Computed values

Formula & Space group & System & experiment & Method & Average volume per atom [Å³/atom] \\
\hline
B1 indium mononitride & - & +0.5% uniaxial strain along [111] & unstrained InN (P63mc): volume 15.39 Å³/atom (diffraction) & LDA & 12.4 \\
ZnGePSb & Cm & - & - & r²SCAN & 24.1 \\
InBiNa$_2$Se$_4$ & #10 & - & - & HSE12s & 25.5 \\
Ni$_2$PtZnN & #123 & - & - & MACE-MPA-0 (machine-learned potential) & 11.5 \\
wurtzite MgSe & P63mc & - & - & PBEsol & 26.1 \\
ordered Cs$_{0.25}$Rb$_{0.5}$K$_{0.25}$H & #65 & - & - & r²SCAN+D3(BJ) & 26.4 \\
Al3P2As & I-4m2 & +2% biaxial strain in the (001) plane & - & r²SCAN+D4 & 21.5 \\
wurtzite boron monophosphide & - & -2.4% uniaxial strain along [0001] & unstrained BP (F-43m): volume 11.77 Å³/atom (diffraction) & SOGGA11 & 11.2 \\